Computed values

With r²SCAN+rVV10, we obtain for AlBN$_{2}$ [Pm] (+2% uniaxial strain parallel to [100]) a calculated band gap of 1.97 eV.
Calculations on HfAu [P4/mmm] with DFT-HSE06 yield a calculated band gap of 0.00 eV.
With DFT-HSE06, we obtain for ZnAl4Sb4S [R3m] (+1.12% shear strain between [0001] and [1-100]) a calculated band gap of 1.09 eV.
Calculations on InGa2 [C2/m] with HISS yield a calculated band gap of 0.00 eV.
Experiment gives unstrained BN (zincblende, F-43m) a band gap of 6.22 eV. With DFT-r2SCAN, we obtain for zinc-blende BN (shear strain of +4.5% between the [110] and [001] directions) a calculated band gap of 4.81 eV.
With DFT-HSE06, we obtain for YSc$_{2}$In$_{2}$N$_{5}$ [Cm] a calculated band gap of 2.29 eV.
With HISS, we obtain for LaScS$_{2}$ [P4/mmm] a calculated band gap of 0.00 eV.
With DFT-r2SCAN, we obtain for SrCu$_{2}$GeS$_{2}$Se$_{2}$ [C2] a calculated band gap of 1.16 eV.
Calculations on stannite-type Cu$_{2}$CdSiTe$_{4}$ ((110) biaxial strain, ε = +1%) with HISS+SOC yield a calculated band gap of 1.35 eV.
With DFT-r2SCAN, we obtain for ZnGaAlS2O2 [C2] (+2% biaxial strain in the (001) plane) a calculated band gap of 1.86 eV.
Calculations on Mg$_{2}$CdO$_{3}$ [P$\bar{3}$m1] ((10$\bar{1}$0) biaxial strain, ε = -1.6%) with DFT-PBEsol yield a calculated band gap of 2.11 eV.
Measurements on unstrained Mg2Si (cubic, Fm-3m) find a band gap of 0.77 eV. With DFT-HSE06, we obtain for β-Mg$_{2}$Si ((001) biaxial strain, ε$_{∥}$ = +2%, ε$_{⊥}$ = 0) a calculated band gap of 0.50 eV.
Calculations on Sc2MoO6 [I-42m] with B1WC yield a calculated band gap of 4.57 eV.
As measured, Ca2V2O7 (P-1) has a band gap of 2.67 eV (powder, UV-visible absorption edge). With DFT-HSE06, we obtain for Ca2V2O7 [C2/m] a calculated band gap of 4.73 eV.
Calculations on NaZnIrH$_{6}$ [F$\bar{4}$3m] with RS-DDH yield a calculated band gap of 4.71 eV.
With DFT-PBEsol, we obtain for IrSnTe$_{4}$ [P$\bar{1}$] a calculated band gap of 0.00 eV.
Calculations on Sr$_{2}$OI$_{2}$ [Ibam] ((100) biaxial strain, ε = -1%) with HSEsol+SOC yield a calculated band gap of 4.06 eV.
With HISS+SOC, we obtain for CsRbLiInH$_{6}$ [P3m1] ((0001) biaxial strain, ε = -1.6%) a calculated band gap of 3.05 eV.
Calculations on MgZn$_{3}$S$_{2}$Te$_{2}$ [C2] (-0.8% uniaxial strain parallel to [100]) with DFT-HSE06 yield a calculated band gap of 2.60 eV.
Calculations on Ag$_{2}$In$_{2}$SeS$_{3}$ [C2] with HSE12 yield a calculated band gap of 1.73 eV.
Calculations on CaC2-type BaO$_{2}$ ((110) biaxial strain, ε = -1.5%) with DFT-PBEsol yield a calculated band gap of 2.05 eV.
Experiment gives unstrained ZnS (phase not stated) a band gap of 3.54 eV (298 K). With DFT-HSE06, we obtain for ZnS [P3m1] ((0001) biaxial strain, ε = +2.4%) a calculated band gap of 3.17 eV.
With DFT-HSE06, we obtain for AgF2H [P63/mmc] a calculated band gap of 3.60 eV.
With DFT-HSE06, we obtain for Ca$_{2}$Ag [I4/mmm] a calculated band gap of 0.00 eV.
Experimentally, Zn0.75Mg0.25S (alloy, P63mc) has a band gap of 3.95 eV (film, 300 K, optical transmission). With mTASK, we obtain for MgZn3S4 [P-43m] a calculated band gap of 4.42 eV.
With DFT-r2SCAN, we obtain for Ag$_{2}$TlBSe$_{4}$ [I$\bar{4}$] a calculated band gap of 0.28 eV.
With DFT (LDA), we obtain for Ti$_{2}$Ru$_{3}$RhAl$_{2}$ [I$\bar{4}$m2] a calculated band gap of 0.00 eV.
With DFT (LDA), we obtain for Cs$_{5}$H$_{4}$F [C2/m] a calculated band gap of 2.41 eV.
With vdW-DF3-opt1, we obtain for AuMgBi [F$\bar{4}$3m] (at 3 GPa) a calculated band gap of 0.00 eV.
With DFT-HSE06, we obtain for RbNaNb2O6 [Pm] (on the lattice of KNaNb2O6) a calculated band gap of 3.35 eV.
With DFT-HSE06, we obtain for Cs4BeAs2 [R-3m] a calculated band gap of 1.50 eV.
With vdW-DF-cx, we obtain for BaScMg2In2 [P-3m1] a calculated band gap of 0.00 eV.